Computed values

LAK gives a free-standing 2D crystal of HfTeSe₄ [P2/m, #10] (layer count 1) (remark: doubtful: it includes the strain energy of another functional's geometry) a ΔEf of -0.64 eV/atom.
r2SCAN gives a (100) slab of PdCu₈ [I4/mmm, #139] (film thickness 15.3 Å) a ⟨dNN⟩ of 2.493 Å, a vertical distance between the film's topmost and bottommost nuclei of 13.89 Å and a separation of the closest pair of atoms of 2.427 Å.
rev-vdW-DF2 predicts that BaSeS [Cmcm] has a calculated lowest direct band-gap energy E_dir of 0.900 eV.
r2SCAN gives InGa₂As₂Sb [I4̄m2, #119] an atomic volume of 26.6 A^3/atom.
optB88-vdW gives a neutral Al-on-Ga antisite in Fe5GaAl2 [I4/mmm] (32-atom cell) a density of states within about 0.4 eV of the Fermi energy of 1.022 states/eV per atom, a spin polarization ratio near the Fermi energy of -25.80 %, a total magnetization of the cell of 17.11 μ_B and a largest atomic spin magnetic moment of 2.121 μ_B.
PBEsol gives neutral phosphorus on the copper site (P_{Cu}) in K₂CuP [Cmcm, #63] (32-atom simulation cell, with respect to the elemental phases) a defect formation enthalpy ΔHf of 0.44 eV.
PET-MAD-S 1.6 (machine-learned potential) gives Sn₄SeSTe₂ [Pm, #6] an atomic volume of 30.5 A^3/atom.
HSEsol predicts that a (111) slab of fluorite CeO₂ (film thickness 6.2 Å) has an IP of 7.20 eV. As measured, CeO2 (Fm-3m) has an ionisation energy of 7.55 eV (film, (111) face, photoelectron spectroscopy).
LDA predicts that a (001) slab of CaNiSi₂ [Cmcm, #63] (film thickness 3.9 Å) (remark: doubtful: it includes the strain energy of another functional's geometry) has a surface energy per unit area of 1.60 J m⁻².
HSE06 gives a neutral germanium vacancy (V_{Ge}) (next to 3 Si and 1 Sn) in SnGe₅Si₈ [Cm, #8] (42-atom simulation cell, with respect to the elemental phases) (remark: doubtful: it includes the strain energy of another functional's geometry) a defect formation enthalpy ΔHf of 2.42 eV.
DSH predicts that aluminum-site magnesium (Mg_{Al}) (site 2 of 4) in Ga₂Al₄AsSb₅ [P3m1, #156] (substituted fraction x = 1/16) has a calculated energy gap between occupied and unoccupied states of 0.000 eV.
PBEsol+DMFT predicts that the (100) surface of NbMn4P2 [P42/mnm] (6.7 Å film) has a largest long-lived d-shell local moment in the paramagnetic state of 3.359 μ_B and an instantaneous d-shell moment (maximum over sites) of 3.560 μ_B.